{"formula": "SiP4Se8", "sg": "F-43m, #216", "xc": "HSE06", "theoretical band gap [eV]": 0.71}
{"formula": "normal spinel ZnFe2O4", "xc": "HSE06", "theoretical band gap [eV]": 3.28, "experiment": "band gap = 1.9 eV (spinel)"}
{"formula": "Ba2ZnTeO6", "sg": "Fm-3m, #225", "xc": "DD-RSH-CAM with spin-orbit coupling", "theoretical band gap [eV]": 3.96, "experiment": "Ba2ZnTeO6 (12-layer polytype, R-3m): band gap = 3.52 eV (powder, UV-visible absorption)"}
{"formula": "CuCd2AlTe4", "sg": "I-42m", "xc": "HSE06", "theoretical band gap [eV]": 1.84}
{"formula": "K2CuP", "sg": "Cmcm, #63", "xc": "r2SCANh", "theoretical band gap [eV]": 1.88}
{"formula": "NiWO4", "sg": "P2/c", "xc": "HSE06", "theoretical band gap [eV]": 4.09, "experiment": "optical gap = 3.0 eV (from a Tauc plot that assumes an indirect gap, at room temperature, by optical absorption, on a platelet of compacted powder)"}
{"formula": "cubic SrSnO3", "sg": "Pm-3m", "xc": "HSE06", "theoretical band gap [eV]": 3.15, "experiment": "SrSnO3 (Pnma): band gap = 3.93 eV"}
{"formula": "KInSe2", "sg": "I-42d, #122", "xc": "HSE06", "theoretical band gap [eV]": 2.34, "experiment": "KInSe2 (C2/c): optical gap = 2.71 eV (at an unstated temperature, from a Tauc plot of absorption, on a film)"}
{"formula": "YAu3Ga2", "sg": "C2/m, #12", "xc": "r²SCAN", "theoretical band gap [eV]": 0.00}
{"formula": "C6H6O8N4", "sg": "P-1, #2", "xc": "HSE06", "theoretical band gap [eV]": 4.55}
{"formula": "Bi2GeO5", "sg": "Cmc2_1, #36", "xc": "r2SCAN+rVV10", "theoretical band gap [eV]": 2.95, "experiment": "Bi2GeO5 (orthorhombic, Cmc21): optical gap = 3.35 eV (powder, nanostructure, from absorption edge near 370 nm, nanosheet microflowers, UV-vis diffuse reflectance)"}
{"formula": "TaCr", "sg": "Pm-3m, #221", "xc": "r²SCAN", "theoretical band gap [eV]": 0.00}